Shear modulus, by material and method

### hexagonal NbSi2
| source | value | notes |
|---|---|---|
| lab | 153.2 GPa | single crystal, resonant ultrasound spectroscopy |
| GGA-PBE | 141 GPa | calculated |
| PET-OMat-S (machine-learned potential) | 122.8 GPa | calculated |
| r²SCAN | 152 GPa | calculated |
| PET-OMAD-S (machine-learned potential) | 118.8 GPa | calculated |
| GGA-PBEsol | 149.5 GPa | calculated |

### monoclinic ZrO2 (P21/c)
| source | value | notes |
|---|---|---|
| lab | 97 GPa | monoclinic, polycrystal, extrapolated to zero porosity |
| GGA-PBEsol | 90.64 GPa | calculated |
| LDA | 93.58 GPa | calculated |
| r²SCAN | 92 GPa | calculated |
| HSEsol | 99.3 GPa | calculated |
| PBE0 | 95.7 GPa | calculated |
| vdW-DF2 | 80.4 GPa | calculated |
| GGA-PBE | 85.5 GPa | calculated |
| HSE06 | 95.7 GPa | calculated |

### hexagonal close-packed Zn
| source | value | notes |
|---|---|---|
| lab | 38 GPa | polycrystal, cast block, average over directions, torsion |
| lab | 43.4 GPa | 293 K |
| GGA-PBE | 37.9 GPa | calculated |
| HSE06 | 46.6 GPa | calculated |
| LDA | 46.9 GPa | calculated |
| revPBE | 32.9 GPa | calculated |
| RPBE | 33.8 GPa | calculated |
| revTPSS | 41.7 GPa | calculated |
| OFR2 | 42.7 GPa | calculated |
| GGA-PBEsol | 45.5 GPa | calculated |

### neodymium gallium garnet (Nd3Ga5O12)
| source | value | notes |
|---|---|---|
| lab | 83.54 GPa | garnet, 293 K, Hill average of single-crystal elastic constants, ultrasonic pulse |
| r²SCAN | 83.7 GPa | calculated |